Simulation summary

FePtPd [No. 156] by PET-OMat-S (machine-learned potential) (remark: not the ground state) => atomic volume 14 A^3/atom
SrBaZr2O6 [P4/mmm] by PBE (remark: doubtful) => mean nearest-neighbor separation 2.261 angstrom, lattice constant c 8.388 angstrom, avg. NN distance at the Zr site (6 neighbors) 2.097 angstrom
AlB₃N₃Sb [No. 25] by TPSS => D(E) averaged from about 0.2 eV below to about 0.2 eV above EF 0.107 states/eV per atom
Se [No. 12] by WC (remark: doubtful: the k-mesh, or the interpolation on it, may be too coarse) => D(E) averaged from about 0.2 eV below to about 0.2 eV above EF 0.192 states/eV per atom, mean magnitude of the group velocity on the Fermi surface 6.174 10⁵ m/s
CuPt-ordered InGaAs2 [R3m], +0.8% biaxial strain in the (0001) plane by PBE => atomic volume 27 A^3/atom
GeCrTe₃ [No. 148] by LDA+U => net magnetization 0.6 μB per atom; vs experiment: net moment 0.6 μB/atom (roughly, at 2 K, by SQUID magnetometry, on a single crystal)
3R-MoS₂, -1% (0001) biaxial strain by PBE+D3(BJ) (remark: without LO-TO splitting) => highest-frequency Γ mode without LO–TO splitting 467 1/cm; vs experiment: unstrained MoS2 (P63/mmc): highest zone-centre phonon 470 cm⁻¹ (300 K, infrared reflectivity)
ScYSi₂O₇ [No. 5] by PBEsol => theoretical Eg 4.7 eV
D022 TiAl₃ [No. 139] by PW91 => atomic volume 16 A^3/atom
Ti3Nb2VN6 [Amm2] by PET-OMat-S (machine-learned potential) => bulk modulus K 280 GPa
LaCrNi₂Tl₆ [No. 59] by PBE => maximum site-projected spin moment 3.540 μ_B
KAlMo2O8 [P-3m1], at 1.5 GPa by WC => atomic volume 15 A^3/atom
K₂CdF₂I₂ [No. 123] by r2SCAN+rVV10 => hole effective mass mh* harmonically averaged over directions 0.823 mₑ
BaNb₃O₆ [No. 160] by r2SCAN => D(E) averaged from about 0.2 eV below to about 0.2 eV above EF 0.309 states/eV per atom
Zn₄InAlO₇ [No. 194] by SevenNet-0 (machine-learned potential) => heat of formation -1.8 eV atom⁻¹
ordered InTe₀.₁₂₅S₀.₁₂₅Se₀.₇₅ [No. 160], -2% (0001) biaxial strain by r2SCAN+D3(BJ) => electron effective mass m* 0.14 mₑ
Li₄Fe₄As₃Bi [No. 99] by MACE-MPA-0 (machine-learned potential) => frequency of the lowest Γ-point optical mode (negative values denote imaginary frequencies) 63.16 1/cm
ordered In₀.₅Al₀.₅Sb [No. 160] by PBE => a 4.545 angstrom, lattice constant c 22.28 angstrom, crystallographic density Dx 4.815 g/cm^3, mean nearest-neighbor separation 2.740 angstrom, min. Al–1NN distance 2.692 angstrom, longest Al–neighbour distance in the first coordination sphere 2.751 angstrom
ordered GaSe₀.₆₂₅S₀.₃₇₅ [No. 156], -3% (0001) biaxial strain by HSE06@PBE => theoretical Eg 2.1 eV
MgO by GW (G0W0@PBE) => theoretical Eg 7.2 eV; vs experiment: band gap 7.8 eV (magnesia)
La₂CuSi [No. 123] by MACE-MPA-0 (machine-learned potential) => atomic volume 25 A^3/atom
double perovskite BaLaMn₂O₆, ferromagnetic configuration by LDA => net magnetization 0.7 μB per atom; vs experiment: BaLaMn2O6 (A-site ordered perovskite, tetragonal, P4/mmm): saturation moment per atom 0.6 μB (in 5 T field, magnetization)
Y3In2AlN6 [P4mm] by revPBE (remark: doubtful: it includes the strain energy of another functional's geometry) => heat of formation -0.7 eV atom⁻¹
ordered Cd₀.₅Mg₀.₅S [No. 156] by PBE => static εr 8
WIr [No. 129] by PET-OMat-S (machine-learned potential) => heat of formation -0.1 eV atom⁻¹
PbZnS₂ [No. 187] by rev-vdW-DF2 (remark: doubtful) => electron effective mass m* 0.22 mₑ
2H-AgGaO2 [P63/mmc], -1.2% biaxial strain in the (0001) plane by PBE+D3 => hole effective mass mh* harmonically averaged over directions 1.372 mₑ
Cs2Li4Fe2O5 [P21/c] by PBE+U => atomic volume 18 A^3/atom
MgAlPO₅ [No. 14], under +2.25% shear between [010] and [001] by HSE06 => theoretical lowest direct band-gap energy E_dir 7.046 eV
KBiTi2O6 [Pmm2] by r2SCAN+rVV10 => theoretical lowest direct band-gap energy E_dir 3.474 eV; vs experiment: K0.5Bi0.5TiO3 (alloy, P4mm): optical gap 3.01 eV (ceramic, direct, UV-visible)
TlGaTe₂ [No. 140], -3% axial strain in the [001] direction by HSE06@PBE => theoretical Eg 0.6 eV; vs experiment: unstrained TlGaTe2 (I4/mcm): band gap 0.84 eV (thermal gap from electrical transport)
In₃Sn [No. 65], +1.5% (010) biaxial strain by PET-OMAD-S (machine-learned potential) (remark: doubtful: it relaxed to a cell whose proportions differ from the given one's by over 8%) => atomic volume 26 A^3/atom